| Compound | Space group | Method | Average volume per atom [Å3/atom] | observed |
|---|---|---|---|---|
| RbBaPdF6 | Imma | r2SCAN | 19.1 | - |
| Li2ScPuTe4 | P2/m | r²SCAN+rVV10 | 27.8 | - |
| CaPd2Ag | P4/mmm | r2SCAN | 17.7 | - |
| Tl3SBr | C2/m | r²SCAN+rVV10 | 31.4 | - |
| La2HgGe2 | P4/mbm | r2SCAN | 26.4 | - |
| Sr8PdGa2 | C2/m | r²SCAN+rVV10 | 41.7 | - |
| zirconium diphosphide (ZrP2) | I4/mcm | r2SCAN | 17.5 | ZrP2 (Pnma): volume 16.69 Å³/atom (diffraction) |
| ordered Hf1.5Zr0.5CS | P3m1 | r2SCAN | 15.0 | - |
| C9H13NO10 | P-1 | r²SCAN+rVV10 | 8.8 | - |
| Ca2LaSiN | P4/mmm | r2SCAN | 23.0 | - |
| La3YCu2O8 | P4mm | r²SCAN+U | 13.8 | - |
| VMoZn4 | F-43m | r2SCAN | 13.9 | - |
| ScPdGa3 | Pm-3m | r2SCAN | 16.6 | - |
| Nb2WFe5B2 | P4/mbm | r2SCAN | 11.4 | - |
| Ca2YZn | P4mm | r2SCAN | 31.7 | - |
| Ti4NbBi4 | I4/m | r2SCAN | 23.4 | - |